DFT results

titanium vanadium antimonide TiVSb in No. 194 by r²SCAN => formation energy -0.3 eV per atom
chalcopyrite BeGeP2 by r²SCAN => density 3.41 g/cm³, energy above competing phases -41 meV/atom, cohesive energy 3.95 eV/atom
rubidium gadolinium fluoride RbGdF4 in No. 123 by r²SCAN => formation energy -3.9 eV per atom
Ca2HgTeO6 in No. 4, NM calculation by r²SCAN => volume 13 Å³ per atom
cesium rhodium niobium telluride Cs2Rh3Nb3Te12 in No. 6 by r²SCAN+rVV10 => volume 34 Å³ per atom
orthorhombic YMnO3 in Pnma by r²SCAN+U+rVV10 => density 5.65 g/cm³, energy above competing phases -48 meV/atom; vs observed: YMnO3 (hexagonal, P63cm): density = 5.14 g/cm³ (single crystal)
lithium bismuth sulfide LiBiS2 in No. 156 by GGA-PBE => computed least direct gap 1.77 eV
LiCrB2O5 in No. 2 by r²SCAN+U => volume 9 Å³ per atom
Co-Ni compound Co2Ni in No. 71 by r²SCAN => formation energy 0.0 eV per atom
bismuth iridium selenide BiIrSe in No. 198 by HSE => computed least direct gap 1.62 eV
iron rhenium nitride FeReN2 in No. 187 by r²SCAN => formation energy -0.1 eV per atom
FeAs2 in Pnnm by r²SCAN => volume 15 Å³ per atom; vs observed: volume = 15.19 Å³/atom (diffraction)
Si2ON2 in No. 62 by HSE => computed least direct gap 6.46 eV
Na3Au2O4F in No. 12 by DD-r²SCANH with spin-orbit coupling => computed band gap 4.2 eV
thallium copper telluride TlCuTe in No. 62 by HSE => computed band gap 0.8 eV
rubidium manganese scandium fluoride RbMnScF6 in No. 46 by r²SCAN => volume 18 Å³ per atom